{"compound": "CdIn2GeN4", "space_group": "I-42m", "method": "PET-OMat-S (machine-learned potential)", "lowest optical-branch frequency at the BZ center (negative for an imaginary mode) [cm-1]": 102.2}
{"compound": "AlGa5N2P4", "space_group": "P3m1", "system": "under biaxial strain of +0.8% in the (11-20) plane", "method": "r²SCAN", "lowest optical-branch frequency at the BZ center (negative for an imaginary mode) [cm-1]": 53.33}
{"compound": "BaTiF6", "space_group": "Fm-3m", "method": "GGA-PBEsol", "lowest optical-branch frequency at the BZ center (negative for an imaginary mode) [cm-1]": 11.26, "mean electronic dielectric constant ε_∞": 2.070, "zero-frequency electronic refractive index (directional average)": 1.439, "birefringence Δn (n_e − n_o)": 0.000}
{"compound": "Zr2SiAsTe2", "space_group": "P-4m2", "system": "+2.25% biaxial strain in the (001) plane", "method": "r2SCAN+D3(BJ)", "lowest optical-branch frequency at the BZ center (negative for an imaginary mode) [cm-1]": 68.65}
{"compound": "Pb5S3Se2", "space_group": "C2/m", "experimental value": "PbS0.6Se0.4 (alloy, Fm-3m): thermal conductivity 1.12 W/(m K) (300 K, less the electrons' part, laser flash)", "method": "GGA-PBEsol", "lowest optical-branch frequency at the BZ center (negative for an imaginary mode) [cm-1]": 40.13, "mean κ_lat (T = 300 K) [W/(m·K)]": 1.506, "mean phonon thermal conductivity κ_ph at room temperature, excluding phonon-isotope scattering [W/(m·K)]": 1.508}
{"compound": "Ca2GeI6", "space_group": "R-3m", "system": "lattice fixed to that of Sr2GeI6", "method": "PET-OMAD-S+D3(BJ) (machine-learned potential)", "lowest optical-branch frequency at the BZ center (negative for an imaginary mode) [cm-1]": 14.01}
{"compound": "CdYAuGa intermetallic", "space_group": "F-43m", "method": "PET-OMat-S (machine-learned potential)", "lowest optical-branch frequency at the BZ center (negative for an imaginary mode) [cm-1]": 80.90}
{"compound": "molybdenum diarsenide (MoAs2)", "space_group": "C2/m", "system": "under biaxial strain of -0.8% in the (001) plane", "method": "GGA-PBEsol", "lowest optical-branch frequency at the BZ center (negative for an imaginary mode) [cm-1]": 139.5}
{"compound": "chalcopyrite CdGeP2", "space_group": "I-42d", "system": "-0.5% uniaxial strain along [001]", "method": "optB88-vdW", "lowest optical-branch frequency at the BZ center (negative for an imaginary mode) [cm-1]": 59.89}
{"compound": "strontium iridium hydride Sr2IrH5", "space_group": "I4mm", "system": "+1.2% uniaxial strain parallel to [001]", "method": "PET-OMAD-S (machine-learned potential)", "lowest optical-branch frequency at the BZ center (negative for an imaginary mode) [cm-1]": 115.8}
{"compound": "K2LiSb", "space_group": "F-43m", "method": "MACE-MPA-0+D3(BJ) (machine-learned potential)", "lowest optical-branch frequency at the BZ center (negative for an imaginary mode) [cm-1]": 111.4}
{"compound": "Nb3Co2Al3", "space_group": "P-62m", "system": "on the lattice of Nb3Co2In3", "method": "r²SCAN", "lowest optical-branch frequency at the BZ center (negative for an imaginary mode) [cm-1]": 112.2}
{"compound": "As2Mn3O2Sr2", "space_group": "I-4m2", "method": "MACE-MPA-0 (machine-learned potential)", "lowest optical-branch frequency at the BZ center (negative for an imaginary mode) [cm-1]": 80.17}
{"compound": "AlAu2InS2Se2", "space_group": "P1", "method": "r²SCAN", "lowest optical-branch frequency at the BZ center (negative for an imaginary mode) [cm-1]": 46.11}
{"compound": "rubidium yttrium indium fluoride RbYIn2F6", "space_group": "R3", "system": "pressure: 3 GPa", "method": "r²SCAN", "lowest optical-branch frequency at the BZ center (negative for an imaginary mode) [cm-1]": 47.87}
{"compound": "barium nickel silicide BaNi2Si", "space_group": "R-3m", "method": "HSE", "lowest optical-branch frequency at the BZ center (negative for an imaginary mode) [cm-1]": 53.52}
{"compound": "AlGa3P2Sb2", "space_group": "Pmm2", "method": "r²SCAN", "lowest optical-branch frequency at the BZ center (negative for an imaginary mode) [cm-1]": 56.39}
{"compound": "Ge2Sb2SnTe6", "space_group": "R3m", "system": "pressure: 6 GPa", "method": "rVV10", "lowest optical-branch frequency at the BZ center (negative for an imaginary mode) [cm-1]": 35.13}
{"compound": "Ta2CrMn2Fe intermetallic", "space_group": "C2/m", "method": "r²SCAN", "remark": "doubtful", "lowest optical-branch frequency at the BZ center (negative for an imaginary mode) [cm-1]": 140.1}
{"compound": "NbMo2Pt", "space_group": "P42/mmc", "method": "MACE-MPA-0 (machine-learned potential)", "lowest optical-branch frequency at the BZ center (negative for an imaginary mode) [cm-1]": -35.74}
{"compound": "full-Heusler Co2SiTi", "method": "BLYP", "lowest optical-branch frequency at the BZ center (negative for an imaginary mode) [cm-1]": 202.5}
{"compound": "Ni3Sn intermetallic", "space_group": "P63/mmc", "system": "+1.6% equibiaxial strain in (10-10), other strain components zero", "method": "HSE", "lowest optical-branch frequency at the BZ center (negative for an imaginary mode) [cm-1]": 96.96}
{"compound": "TaW3Mo4 intermetallic", "space_group": "Pmmm", "system": "under biaxial strain of -1.5% in the (100) plane", "method": "HSE", "lowest optical-branch frequency at the BZ center (negative for an imaginary mode) [cm-1]": 105.0}
{"compound": "GeO6SrTe", "space_group": "P312", "method": "r²SCAN", "lowest optical-branch frequency at the BZ center (negative for an imaginary mode) [cm-1]": 126.4, "mean electronic dielectric constant ε_∞": 3.223, "zero-frequency electronic refractive index (directional average)": 1.795, "birefringence Δn (n_e − n_o)": -0.155}